[r²SCAN+rVV10] BaPdAs2O7 [C2/m, #12]: G = 17 GPa, modulus of elasticity in tension = 44 GPa
[r²SCAN] V7MnFe16Ga4Al4 [I4/mmm, #139]: G = 156 GPa, modulus of elasticity in tension = 385 GPa
[r²SCAN] Cs2SnSb2 [Ibam, #72]: G = 5 GPa, modulus of elasticity in tension = 13 GPa
[r²SCAN+U] Ba2CuWO6 [I4/mmm, #139]: G = 64 GPa, modulus of elasticity in tension = 166 GPa
[r²SCAN] RbHg3Cd3GeAs3S12 [R3, #146]: G = 12 GPa, modulus of elasticity in tension = 30 GPa
[r²SCAN] TbScSe2 [Fd-3m]: G = 39 GPa, modulus of elasticity in tension = 101 GPa
[r²SCAN+U] Tl2Mo4O13 [R3]: G = 24 GPa, modulus of elasticity in tension = 56 GPa
[r²SCAN+rVV10] In3Sn(PF6)3Cl2 [P1, #1]: G = 5 GPa, modulus of elasticity in tension = 13 GPa
[r²SCAN] Ga4Si3O12 [I-42d]: G = 93 GPa, modulus of elasticity in tension = 241 GPa
[r²SCAN] BaPb14Ti16SnO48 [P4mm, #99]: G = 44 GPa, modulus of elasticity in tension = 109 GPa
[r²SCAN+rVV10] InPS [Pnma, #62]: G = 20 GPa, modulus of elasticity in tension = 49 GPa
[r²SCAN] CaMgSn2O6 [R3, #146]: G = 70 GPa, modulus of elasticity in tension = 180 GPa
[r²SCAN] CaTaN2 [R-3m, #166]: G = 158 GPa, modulus of elasticity in tension = 380 GPa
[r²SCAN] MgCu6Zn5 [P-3m1, #164]: G = 38 GPa, modulus of elasticity in tension = 103 GPa
[r²SCAN+rVV10] SeO2 [P63/m, #176]: G = 15 GPa, modulus of elasticity in tension = 37 GPa
[r²SCAN] MgWO4 [Cmmm, #65]: G = 85 GPa, modulus of elasticity in tension = 217 GPa
[r²SCAN+rVV10] chalcopyrite MgSiN2: G = 106 GPa, modulus of elasticity in tension = 267 GPa [observed: MgSiN2 (Pna21): shear modulus 113 GPa (powder), Young's modulus 281 GPa (ceramic)]
[r²SCAN] TlSe [I4/mmm, #139]: G = 15 GPa, modulus of elasticity in tension = 40 GPa
[r²SCAN+rVV10] Cs4HfSe4 [P-43n, #218]: G = 5 GPa, modulus of elasticity in tension = 14 GPa
[r²SCAN] Cs2FeO4 [Pnma, #62]: G = 12 GPa, modulus of elasticity in tension = 32 GPa
[r²SCAN] Ni2BeSi3 [P-4m2, #115]: G = 62.3 GPa, modulus of elasticity in tension = 166 GPa
[r²SCAN] LiPd2Ga [I4/mmm, #139]: G = 55 GPa, modulus of elasticity in tension = 145 GPa
[r²SCAN] L12 Ni3Ge: G = 99 GPa, modulus of elasticity in tension = 257 GPa
[r²SCAN+U] CuO [P4/mbm]: G = 38 GPa, modulus of elasticity in tension = 106 GPa [observed: CuO (C2/c): shear modulus 47 GPa (polycrystal, measured elastic data extrapolated to full density), Young's modulus 125 GPa (polycrystal, measured elastic data extrapolated to full density)]